{"compound": "Sb2SeTe2", "system": "sheet, +0.5% biaxial strain in its plane", "method": "HSE06@PBE", "calculated smallest direct gap [eV]": 1.196}
{"compound": "CdZnSSe", "space_group": "P3m1", "method": "PBE+D3(BJ)", "calculated smallest direct gap [eV]": 0.848, "observed": "Cd0.5Zn0.5S0.5Se0.5 (wurtzite, P63mc): band gap 2.45 eV (film, 300 K, optical transmission)"}
{"compound": "ScBN₂", "space_group": "P3m1", "system": "lattice parameters set to AlBN₂ values", "method": "GW (G0W0 from PBE)", "calculated smallest direct gap [eV]": 2.537}
{"compound": "elpasolite Cs₂NaLaCl₆", "space_group": "Fm-3m", "method": "DFT (PBE)", "calculated smallest direct gap [eV]": 4.426}
{"compound": "GeBiSbSe₄", "system": "two-dimensional crystal", "method": "MS2", "calculated smallest direct gap [eV]": 1.088}
{"compound": "high quartz (SiO₂)", "system": "(11-20) biaxial strain, ε∥ = +2%, ε⊥ = 0", "method": "HSE06@PBE", "calculated smallest direct gap [eV]": 7.519, "observed": "unstrained SiO2 (P42/mnm): optical gap 8.75 eV (single crystal, 290 K, optical absorption threshold)"}
{"compound": "MgZn4O5", "space_group": "R3m", "method": "r2SCAN meta-GGA", "calculated smallest direct gap [eV]": 1.440, "observed": "Zn0.8Mg0.2O (alloy, Fm-3m): smallest direct gap 4.73 eV (film, abstract says band gap)"}
{"compound": "Na2H2SbBr", "space_group": "Pm", "method": "PBE0@PBE", "calculated smallest direct gap [eV]": 2.229}
{"compound": "Li₂Se", "space_group": "Fm-3m", "method": "AM05", "calculated smallest direct gap [eV]": 3.676}
{"compound": "In₂AlP₃", "space_group": "P3m1", "method": "GW (G0W0 from PBE)", "calculated smallest direct gap [eV]": 1.690}
{"compound": "Mg₃SeTe₂", "space_group": "Imm2", "system": "+0.75% equibiaxial strain in (010)", "method": "r2SCAN meta-GGA", "calculated smallest direct gap [eV]": 2.828}
{"compound": "TiSi2O6", "space_group": "C2", "system": "+1.5% biaxial strain in the (001) plane", "method": "LDA+U", "calculated smallest direct gap [eV]": 4.258}
{"compound": "W₂SSe₃", "space_group": "P3m1", "method": "r2SCAN meta-GGA", "calculated smallest direct gap [eV]": 1.419}
{"compound": "BaCa₂Bi₂", "space_group": "P-3m1", "method": "DFT (PBEsol)", "calculated smallest direct gap [eV]": 1.217}
{"compound": "Cd₂Zn₂STe₃", "space_group": "Cm", "method": "PBE+D3", "calculated smallest direct gap [eV]": 0.442}
{"compound": "Cd₂SeTe", "space_group": "R3m", "method": "B3LYP", "calculated smallest direct gap [eV]": 1.254}
{"compound": "H₂HfWO₆", "space_group": "R-3", "system": "lattice parameters set to H₂TiWO₆ values", "method": "DFT (PBEsol)", "calculated smallest direct gap [eV]": 2.617}
{"compound": "SnSiGeO₆", "space_group": "P1", "method": "HSE06@PBE", "calculated smallest direct gap [eV]": 5.045}
{"compound": "Sr2CaZr3O9", "space_group": "P4/mmm", "system": "at 4.5 GPa", "method": "DFT-LDA", "calculated smallest direct gap [eV]": 3.510}
{"compound": "Mg2Zn2SeTe3", "space_group": "Fmm2", "system": "-1.5% uniaxial strain along [100]", "method": "HSE06@PBE", "calculated smallest direct gap [eV]": 2.264}
{"compound": "SnSiO₄", "space_group": "P2₁/c", "system": "pressure: 2 GPa", "method": "HSE06@PBE", "calculated smallest direct gap [eV]": 4.075}
{"compound": "PbFCl-type CaFCl", "method": "HSE06 hybrid DFT", "calculated smallest direct gap [eV]": 7.262}
{"compound": "MgGeO₂", "space_group": "Cmc2₁", "method": "HSE06@PBE", "calculated smallest direct gap [eV]": 3.361}
{"compound": "zinc-blende AlN", "system": "under uniaxial strain of +2.4% in the [111] direction", "method": "PBE0", "calculated smallest direct gap [eV]": 6.169, "observed": "AlN (F-43m): smallest direct gap 5.93 eV (film, spectroscopic ellipsometry)"}